Calculated properties

According to DFT-LDA, a (10-10)-oriented rhombohedral Nb<sub>2</sub>CN surface [R-3m] (4.5 Å film) has a computed band gap of 0.00 eV.
According to HSEsol, the (100) surface of HfSiSe [P4/nmm] (3.6 Å film) has a computed band gap of 0.00 eV.
At the HSE06@PBE level, a thin film exposing the (0001) face of In<sub>2</sub>O<sub>3</sub> (about 10 Å thick) shows a computed band gap of 2.81 eV.
According to HSE06@PBE, a (010)-oriented monoclinic AlGa<sub>3</sub>P<sub>2</sub>As<sub>2</sub> surface [Cm] (9.9 Å film) has a computed band gap of 1.55 eV.
According to r²SCAN+rVV10, Sr [Im-3m] has a computed band gap of 0.00 eV. In experiments on Sr (fcc, Fm-3m), the band gap is 0 eV (a metal, no gap).
According to DFT (PBEsol), a (11-20)-oriented rhombohedral ZnCdS<sub>2</sub> surface [R3m] (7.9 Å film) has a computed band gap of 1.99 eV.
According to SCAN, a (010)-oriented γ-AlH<sub>3</sub> surface (11.0 Å film) has a computed band gap of 3.39 eV. Experimentally, bulk AlH3 (R-3c) has an optical gap of 3.72 eV (powder, UV-vis diffuse reflectance absorption edge).
According to DFT (PBEsol), tetragonal RuSrBaO<sub>4</sub> [I4mm] has a computed band gap of 0.00 eV.